formula; space group; lab value; theory; remark; result
CaF2-type cobalt disilicide; -; formation enthalpy = -98.7 kJ/mol (powder, 298 K, Knudsen effusion mass spectrometry); optB88-vdW//rev-vdW-DF2 in VASP; -; formation enthalpy -0.36 eV/atom
cubic tetranickel nitride; -; -; optB88-vdW//rev-vdW-DF2; not checked against measurements; formation enthalpy 0.06 eV/atom
AlCu4; P2_13, No. 198; -; optB88-vdW//rev-vdW-DF2; -; formation enthalpy -0.12 eV/atom
Ta2N; P-31m; formation enthalpy = -270.7 kJ/mol (298.15 K, combustion bomb calorimetry); optB88-vdW//rev-vdW-DF2; not checked against measurements; formation enthalpy -1.00 eV/atom
rutile nickel(II) fluoride; P4_2/mnm, No. 136; formation enthalpy = -667 kJ/mol (298 K); r2SCAN+rVV10//rev-vdW-DF2; "not checked against measurements; open d shells are described poorly without a U"; formation enthalpy -2.31 eV/atom
CuP10; P-1; -; optB88-vdW//rev-vdW-DF2; not checked against measurements; formation enthalpy (from solid Cu and black phosphorus) -0.06 eV/atom
CoN; F-43m; -; optB88-vdW//rev-vdW-DF2; "not checked against measurements; has imaginary modes"; formation enthalpy -0.04 eV/atom
IrBr3 (iridium(III) bromide); C2/m, No. 12; -; RPBE//rev-vdW-DF2; "not checked against measurements; has imaginary modes"; formation enthalpy (from solid Ir and Br₂ gas) -0.25 eV/atom
Al3Zr4; P6/mmm, No. 191; -; optB88-vdW//rev-vdW-DF2; -; formation enthalpy -0.47 eV/atom
NbCl4 (niobium tetrachloride); C2/m, No. 12; formation enthalpy = -694.5 kJ/mol (298 K); rev-vdW-DF2; not checked against measurements; formation enthalpy -1.47 eV/atom
Ir3Si4; Pnma, No. 62; -; optB88-vdW//rev-vdW-DF2; -; formation enthalpy -0.57 eV/atom
CdI2-type VI2; P-3m1; -; rev-vdW-DF2; "not checked against measurements; open d shells are described poorly without a U"; formation enthalpy (from solid V and I₂ gas) -0.73 eV/atom
VBr3; R-3; -; rev-vdW-DF2; "not checked against measurements; open d shells are described poorly without a U"; formation enthalpy (from solid V and Br₂ gas) -1.13 eV/atom
Al45V7; C2/m, No. 12; -; r2SCAN+rVV10//rev-vdW-DF2; -; formation enthalpy -0.16 eV/atom
Al3Hf5; P6_3/mcm, No. 193; -; r2SCAN+rVV10//rev-vdW-DF2; has imaginary modes; formation enthalpy -0.34 eV/atom
Ta3P; P4_2/nbc, No. 133; -; rev-vdW-DF2; not checked against measurements; formation enthalpy (from solid Ta and black phosphorus) -0.60 eV/atom
W17O47; P2/m, No. 10; -; optB88-vdW//rev-vdW-DF2; "not checked against measurements; open d shells are described poorly without a U"; formation enthalpy -2.37 eV/atom
V2P (divanadium phosphide); Pnma, No. 62; -; optB88-vdW//rev-vdW-DF2; not checked against measurements; formation enthalpy (from solid V and black phosphorus) -0.76 eV/atom
Pd7P3; R-3; -; r2SCAN+rVV10//rev-vdW-DF2; "not checked against measurements; counts from a falsely ferromagnetic state of an element"; formation enthalpy (from solid Pd and black phosphorus) -0.51 eV/atom
O3-nickel dioxide; -; -; optB88-vdW//rev-vdW-DF2; not checked against measurements; formation enthalpy -0.87 eV/atom
CaF2-type nickel disilicide; -; formation enthalpy = -94.2 kJ/mol (298 K); r2SCAN+rVV10//rev-vdW-DF2; -; formation enthalpy -0.36 eV/atom
gamma1-Al4Cu9; -; formation enthalpy = -294 kJ/mol (298 K); optB88-vdW//rev-vdW-DF2; -; formation enthalpy -0.20 eV/atom
Al6Ru; Cmcm, No. 63; -; r2SCAN+rVV10//rev-vdW-DF2; has imaginary modes; formation enthalpy -0.34 eV/atom
arsenopyrite-type rhodium diphosphide; -; -; r2SCAN+rVV10//rev-vdW-DF2; not checked against measurements; formation enthalpy (from solid Rh and black phosphorus) -0.75 eV/atom
NiH; Fm-3m; formation enthalpy = -4.4 kJ/mol; optB88-vdW//rev-vdW-DF2; not checked against measurements; formation enthalpy 0.01 eV/atom
W3O8; Pbam, No. 55; W3O8 (phase not stated): formation enthalpy = -2232.2 kJ/mol (298 K); optB88-vdW//rev-vdW-DF2; not checked against measurements; formation enthalpy -2.35 eV/atom
V2N (divanadium nitride); P-31m, No. 162; formation enthalpy = -264.5 kJ/mol (298 K); r2SCAN meta-GGA; -; formation enthalpy -1.08 eV/atom
Ti7Br16; Pnnm, No. 58; -; rev-vdW-DF2; "not checked against measurements; has imaginary modes; open d shells are described poorly without a U"; formation enthalpy (from solid Ti and Br₂ gas) -1.42 eV/atom
Al22Mo5; Fdd2, No. 43; -; RPBE//rev-vdW-DF2; -; formation enthalpy -0.25 eV/atom
C14 TiZn2; P63/mmc; -; rev-vdW-DF2; not checked against measurements; formation enthalpy -0.20 eV/atom
Ta6Zn7; R-3m; -; rev-vdW-DF2; not checked against measurements; formation enthalpy -0.09 eV/atom
Ru2P (diruthenium phosphide); Pnma, No. 62; -; r2SCAN+rVV10//rev-vdW-DF2; "not checked against measurements; has imaginary modes"; formation enthalpy (from solid Ru and black phosphorus) -0.45 eV/atom